Crystal & Space group & System & Functional & Result & expt. \\
\hline
CsLiCdTe$_2$ & I-4m2 & - & hybrid DFT (HSE06) & computed band-gap energy 2.38 eV & - \\
Sc$_2$OsPt & Fm-3m & - & DFT (r2SCAN) & computed band-gap energy 0.00 eV & - \\
ordered CdGe$_{0.5}$Si$_{0.5}$P$_2$ & I-4 & - & DFT (r2SCAN) & E$_b$ (hydrogenic donor) 25.4 meV; orbit radius of a donor electron in the hydrogenic model 22.0 Å; total (electronic + ionic) dielectric constant ε$_0$ for screening of a point charge 12.7 & - \\
VMo2O6 & P42/mnm & - & r2SCAN+U & mass density 5.70 g cm⁻³; energy relative to competing phases 11 meV/atom; DOS at E$_F$ 0.20 per eV per atom & - \\
Na$_2$GeS$_3$ & P2$_1$/c & - & hybrid DFT (HSE06) & atomic volume 24.0 A^3/atom & - \\
Sr7MgHg8S16 & P-1 & - & HSEsol & computed band-gap energy 3.09 eV & - \\
MgCo$_6$Ge$_6$ & P6/mmm & compare: mixture & BEEF-vdW & energy of formation ΔE$_f$ at the BEEF-vdW level -0.149 eV/atom; BEEF-vdW ensemble standard deviation of the formation energy 0.119 eV/atom; uncertainty in the energy above the competing-phase mixture 37 meV/atom; proportion of ensemble members predicting it to be more stable than the competing-phase mixture 46 % & - \\
ordered Mg$_{0.75}$Zn$_{0.25}$Se & P-43m & - & the study of doping limits (r2SCAN+rVV10, against HSE06's band edges) & upper limit of the Fermi level under n-type doping, measured down from the CBM -0.13 eV & - \\
Rb$_2$NiO$_2$ & I4/mmm & - & r2SCAN+U+rVV10 & largest atom-resolved magnetic moment 1.35 μB; J$_s$ 0.00 T; ferromagnetic stabilization energy relative to the lowest competing magnetic order -4 meV per magnetic atom & - \\
Mn2ZnC & P63/mmc & - & DFT (r2SCAN) & atomic volume 11.4 A^3/atom & - \\
ScNiSn & Pnma & - & DFT (r2SCAN) & bulk modulus B$_0$ 109 GPa & - \\
CuBS2 & I-42d & start: HSE06 & G0W0@HSE06 & minimum direct G0W0 band gap (HSE06 starting point) 2.90 eV; difference between the lowest direct and fundamental band gaps (E$_{dir}$ − E$_g$) from G₀W₀ on top of HSE06 0.00 eV & band gap 3.61 eV (powder, UV-Vis diffuse reflectance) \\